Calculations on orthorhombic BaBr2 in Pnma, #62 with DFT-PBEsol yield a lowest q = 0 optical phonon frequency ν_opt (minus sign if imaginary) of 28.22 cm⁻¹, a one-third of the trace of the high-frequency dielectric tensor of 3.856 and an isotropically averaged refractive index n(λ → ∞) of 1.964. Experimentally, it has a refractive index of 1.793 (at 589 nm).
Calculations on ordered Sn0.5Si0.5O2 in F222, #22 with HSE06@PBE yield a calculated band gap of 4.25 eV.
Calculations on cuprite (Cu2O) with DFT-PBE yield a lowest q = 0 optical phonon frequency ν_opt (minus sign if imaginary) of 68.85 cm⁻¹.
With AM05, we obtain for TlCl in Fm-3m a volume per atom of 32.4 Å^3/atom. When TlCl (Pm-3m) is measured, the volume is 29.68 Å³/atom (diffraction).
With rSCAN, we obtain for TaPtSe4 in P2/m, #10 (remark: doubtful: it includes the strain energy of another functional's geometry) an enthalpy of formation of -0.56 eV atom⁻¹.
Calculations on Ga2NP in P-4m2, #115 with DFT-PBE yield a lattice constant a of 3.569 Å, a cell parameter along the c axis of 5.022 Å, a density of 4.787 g/cc, an average nearest-neighbour interatomic distance of 2.128 Å, a d_min(P–first shell) of 2.310 Å and a maximum first-shell P–neighbour separation r_max of 2.310 Å.
Calculations on InAlPSb in Pmm2 (-2% biaxial strain in the (001) plane) with GW (G0W0@PBE) yield a calculated band gap of 0.64 eV.
With GLLB-SC, we obtain for TiSi3O8 in P3m1, #156 a calculated band gap of 6.81 eV.
With RPBE+D3, we obtain for B4N3P in P-6m2, #187 a calculated minimum direct band gap of 0.250 eV.
Calculations on Ga3PAs2 in Imm2, #44 (-1.5% uniaxial strain along [001]) with PET-OMAD-S (machine-learned potential) yield a lowest q = 0 optical phonon frequency ν_opt (minus sign if imaginary) of 70.23 cm⁻¹.
Calculations on Ga-III with DFT (LDA) yield an average DOS within approximately ±0.2 eV of the Fermi level of 0.373 states/eV per atom, an average electron speed at the Fermi level of 16.45 10⁵ m/s, an elastic stiffness coefficient c11 of 75.70 GPa, an elastic stiffness coefficient c12 of 55.64 GPa, an elastic stiffness coefficient c13 of 69.73 GPa and an elastic stiffness coefficient c33 of 61.90 GPa.
With DFT (r2SCAN), we obtain for ordered Si0.25Ge0.75 in P3m1, #156 (+1.5% biaxial strain in the (0001) plane, other dimensions held) a strain-induced change in total energy of 6.158 meV per atom and a mean in-plane normal stress in the tension-positive convention of 2.881 GPa.
Calculations on InPbSi in P63/mmc, #194 with DFT-PBE yield an average DOS within approximately ±0.2 eV of the Fermi level of 0.460 states/eV per atom.
With DFT-PBEsol, we obtain for Al7N2P3As2 in Imm2 a volume per atom of 17.5 Å^3/atom.
With DFT (r2SCAN), we obtain for SrPbSn2O6 in P4/mmm (remark: doubtful: it includes the strain energy of another functional's geometry) an enthalpy of formation of -2.07 eV atom⁻¹.
Calculations on PtCu in Amm2 with PET-OMat-S (machine-learned potential) yield an enthalpy of formation of 0.03 eV atom⁻¹.